Simulation summary

DFT (r2SCAN) run on monoclinic K₃GdF₆ [P2₁/c, No. 14] (remark: without LO-TO splitting) finished: maximum zone-center phonon frequency (no LO-TO splitting) = 459 cm-1
revPBE+D3 run on zinc selenide (remark: without LO-TO splitting) finished: maximum zone-center phonon frequency (no LO-TO splitting) = 215 cm-1; vs experiment: highest zone-centre phonon 207 cm⁻¹ (zincblende, Raman scattering)
PET-MAD, harmonic, on a structure that the potential relaxed and DFT didn't run on AgGaTe2 [I-42d] (remark: without LO-TO splitting) finished: maximum zone-center phonon frequency (no LO-TO splitting) = 194 cm-1
r2SCAN+rVV10 run on monoclinic bismuth manganite [C2/c, No. 15] (remark: without LO-TO splitting) finished: maximum zone-center phonon frequency (no LO-TO splitting) = 558 cm-1; vs experiment: highest zone-centre phonon 637.4 cm⁻¹ (300 K, Raman scattering)
revPBE+D3 run on rock-salt sodium fluoride (remark: without LO-TO splitting) finished: maximum zone-center phonon frequency (no LO-TO splitting) = 247 cm-1; vs experiment: highest zone-centre phonon 250.5 cm⁻¹
revPBE+D3 run on trigonal platinum diselenide [P3̄m1, No. 164] (remark: without LO-TO splitting) finished: maximum zone-center phonon frequency (no LO-TO splitting) = 220 cm-1
hybrid DFT (HSE06) run on tetragonal bismuth oxyiodide [P4/nmm, No. 129] (remark: without LO-TO splitting) finished: maximum zone-center phonon frequency (no LO-TO splitting) = 471 cm-1
r2SCAN+rVV10 run on skutterudite CoAs3 [Im-3] (remark: without LO-TO splitting) finished: maximum zone-center phonon frequency (no LO-TO splitting) = 325 cm-1